DFT results

Compound & Space group & System & measured & Functional & Remark & Result \\
\hline
ZnFe$_{3}$ & #166 & moments aligned ferromagnetically & - & WC & - & DOS within ~0.4 eV of E$_{F}$ 0.957 states/eV per atom; spin polarization near E$_{F}$ -53.12 %; largest on-site spin moment 2.599 Bohr magnetons \\
NiPtCoMn$_{3}$ & #99 & - & - & WC & - & magnetization M 2.22 μB/atom \\
Sr3V2O8 & R-3m & -1.5% biaxial strain in the (0001) plane & unstrained Sr3V2O8 (R-3m): band gap = 3.45 eV (powder, 295 K, UV-visible diffuse reflectance) & r2SCAN & - & calculated min. direct gap 4.209 eV \\
Sc2MnCdC & P4/mmm & - & - & PBEsol & not the ground state; doubtful & DOS within ~0.2 eV of E$_{F}$ 0.681 states/eV per atom; isotropic shear modulus μ (Hill approximation) 81.93 GPa; VRH Young's modulus 203.7 GPa; elastic stiffness c11 265.1 GPa; elastic stiffness c12 20.85 GPa; elastic stiffness c13 71.45 GPa \\
CoAlNb & #194 & - & - & r²SCAN+rVV10 & - & formation energy -0.28 eV per atom \\
ordered Cd$_{0.125}$Hg$_{0.375}$Zn$_{0.5}$Se & #156 & (10$\bar{1}$0) in-plane biaxial strain of +0.8% & - & PBEsol & - & calculated bandgap 0.00 eV \\
uranium arsenide & #225 & - & volume = 23.96 Å³/atom (diffraction) & MACE-MPA-0 (machine-learned potential) & - & mean atomic volume 24.1 Å^3/atom \\
SnCd$_{3}$Pb$_{2}$S$_{6}$ & #156 & - & - & r2SCAN & - & calculated bandgap 0.47 eV \\
MnLaNP & #129 & moments aligned ferromagnetically & - & TM & - & DOS within ~0.4 eV of E$_{F}$ 0.328 states/eV per atom; spin polarization near E$_{F}$ -17.75 %; largest on-site spin moment 1.632 Bohr magnetons \\
RuMnSc$_{10}$ & #2 & - & - & HSE06 & - & formation energy -0.02 eV per atom \\
CrV$_{8}$ & #139 & - & - & r2SCAN & - & DOS within ~0.2 eV of E$_{F}$ 1.541 states/eV per atom \\
AlIrO$_{4}$ & #47 & Pmmm atomic arrangement with 0% mixed pairs & - & r2SCAN & - & magnetization M 0.07 μB/atom \\
GaNi$_{2}$Pt & #119 & - & - & MS-PBEl & - & mean atomic volume 12.4 Å^3/atom \\
Fe$_{4}$V$_{3}$NbTa$_{4}$ & #10 & - & - & r2SCAN & - & average Nb-site bond length (6 nearest neighbors) 2.495 Å \\
Al$_{3}$B$_{2}$As$_{5}$ & #44 & - & - & MS0 & - & calculated min. direct gap 1.364 eV \\
CH$_{2}$ClI & #33 & (001) in-plane biaxial strain of -1% & - & HSE06+D3(BJ) & - & calculated bandgap 4.64 eV \\
ZnAgTe$_{2}$ & #122 & - & - & vdW-DF3-opt1 & doubtful: it includes the strain energy of another functional's geometry & formation energy -0.10 eV per atom \\
ordered YAs$_{0.25}$P$_{0.5}$Sb$_{0.25}$ & #74 & Imma atomic arrangement with 62% mixed pairs & - & r2SCAN & - & crystallographic density D$_{x}$ 5.063 g/cm^3; average nearest-neighbor distance 2.918 Å; unit-cell parameter a 8.289 Å; cell length b 11.72 Å; cell length c 8.293 Å \\
IrFe$_{3}$ & #71 & - & - & TM & doubtful: it includes the strain energy of another functional's geometry & formation energy -0.03 eV per atom \\
C$_{4}$H$_{8}$N$_{3}$O$_{4}$As & #1 & at a pressure of 1 GPa & - & r²SCAN+D3(BJ) & - & mean atomic volume 9.1 Å^3/atom \\
InSbF$_{6}$ & #148 & in the InAsF$_{6}$ lattice & - & rSCAN & - & CBM effective mass 0.85 m0 \\
VCo4Ga3 & Cmmm & Cmmm order with 42% unlike pairs & - & PET-OMat-S (machine-learned potential) & - & bulk modulus B 168 GPa \\
LiSc$_{2}$CSn & #123 & - & - & PET-OMAD-S (machine-learned potential) & - & bulk modulus B 83 GPa \\
CoNi3Cu4 & P-4m2 & - & - & r2SCAN & - & mean atomic volume 11.0 Å^3/atom \\